YCoBN (P4/nmm) was studied in MACE-MPA-0 (machine-learned potential), where its volume equals 11.2 Å³ per atom.
Within PET-OMat-S (machine-learned potential), SrAuZn₂Ge (I4mm, No. 107) is found to have a volume of 21.3 Å³ per atom.
AgBTeSe (I2₁2₁2₁, No. 24) was studied in r²SCAN, where its average electron effective mass equals 0.22 m_0.
Within r2SCAN+rVV10, Y₂Pt₂Cu (Immm, No. 71) is found to have a volume of 19.8 Å³ per atom.
CoPS (Pmn21) was studied in r²SCAN, where its average electron effective mass equals 0.75 m_0.
Within GAM, LiTiTe₂ (P3̄m1, No. 164) is found to have a net spin moment of 0.25 μB per atom.
ZrV₃In₂C₂ (P3m1, No. 156) was studied in PET-MAD-S 1.6 (machine-learned potential), where its E_f equals -0.51 eV/atom.
Within GGA-PBEsol, Sc₂GaAl₂N₅ (R3m, No. 160) (on the lattice of Sc2InAl2N5) is found to have a lowest zone-center optical phonon frequency (negative if imaginary) of 87.35 cm^-1, a ⟨ε_∞⟩ of 8.550 and a direction-averaged n(0) of 2.924.
Within PET-OMAD-S (machine-learned potential), Mg4SnSiO8 (F-43m) (remark: without LO-TO splitting) is found to have a highest Γ-point phonon frequency of 774 cm^-1.
Mg₂LaY₃ (P4/mmm, No. 123) was studied in r²SCAN, where its density of electronic states g(E) within roughly 0.4 eV on either side of the Fermi level equals 1.174 states/eV per atom, its ω_max(Γ) of the simulation cell equals 227.4 cm^-1 and its MgLa₂–MgY₂ mixing energy (P4/mmm endmembers as reference) equals 0.299 meV per atom.
Within r²SCAN, TaNbPt₂Pd₈ (C2/m, No. 12) (+4.5% uniaxial strain along [100]) is found to have a d_max from Pt to its first coordination shell of 2.840 Å and a mean strain normal to the load axis of -1.552 %.
Within rMS-RPBEl, Ta₄Nb₄NiPd₃ (I4mm, No. 107) (at 6 GPa) is found to have a volume of 16.0 Å³ per atom.
lanthanum oxytelluride (I4/mmm, No. 139) (+1.5% uniaxial strain along [110]) was studied in r²SCAN, where its calculated direct band gap equals 2.575 eV.
Within r²SCAN, Si₄Ge₃Sn (Cm, No. 8) (remark: without LO-TO splitting) is found to have a highest Γ-point phonon frequency of 500 cm^-1.
Within BLYP, La₂ZnCd (Pmm2, No. 25) is found to have a density of electronic states g(E) within roughly 0.2 eV on either side of the Fermi level of 1.090 states/eV per atom and a Fermi velocity averaged over the Fermi surface of 2.742 10⁵ m/s.
Within HSE, AgCuF6 (R-3) is found to have a volume of 12.9 Å³ per atom.
Ba₂Se₃ (Cmc2₁, No. 36) was studied in r2SCAN+D4, where its calculated E_gap equals 1.69 eV.
Within rVV10, SnSe (Fmm2) (at 3 GPa) (remark: without LO-TO splitting) is found to have a highest Γ-point phonon frequency of 159 cm^-1.
Cd2Hg2Se3Te (R3m) was studied in vdW-DF3-opt1 (remark: doubtful: it includes the strain energy of another functional's geometry), where its E_f equals -0.29 eV/atom.
LaPtGe (P6₃/mmc, No. 194) was studied in MACE-MPA-0 (machine-learned potential), where its E_f equals -1.09 eV/atom.
ZnIn2SnN4 (I-4) was studied in GGA-PBEsol, where its elastic constant C44 equals 88.60 GPa, its ν_VRH equals 0.319, its polycrystalline longitudinal elastic wave velocity v_l equals 5.705 km s⁻¹, its v_t (polycrystal) equals 2.941 km s⁻¹ and its θ_D from the mean sound velocity equals 403.3 K.
In the lab, unstrained LuVO4 (I41/amd) shows a volume of 12.80 Å³/atom (298 K, diffraction). Within GGA-PBEsol, scheelite-type lutetium orthovanadate (I4₁/a, No. 88) (+0.5% biaxial strain in the (110) plane) is found to have a volume of 11.2 Å³ per atom.
BaSr3Ti4O12 (P4/mmm) was studied in GGA-PBEsol, where its E_f equals -3.25 eV/atom.
Sc4Zr2ZnGaC2 (I4/mmm) was studied in r²SCAN, where its theoretical density equals 4.825 g/cc, its mean nearest-neighbour distance equals 2.417 Å, its lattice parameter a equals 6.291 Å, its lattice parameter c equals 9.068 Å, its mean nearest-neighbour (NN) distance of gallium for a coordination number of 12 equals 3.166 Å and its mean nearest-neighbour (NN) distance of zinc for a coordination number of 12 equals 3.166 Å.